Calculated properties

crystal  symmetry  theory  average volume per atom [Å3/atom]  observed
TaPd6Zn  P4/mmm, No. 123  r²SCAN  14.9  -
Ba6Ca2Ru3TaO18  P3m1, No. 156  r²SCAN  14.9  -
BaRh2B2  I4/mmm, No. 139  r²SCAN  17.5  volume = 17.24 Å³/atom (diffraction)
Ta5Ga3  I4/mcm, No. 140  GGA-PBEsol  16.3  -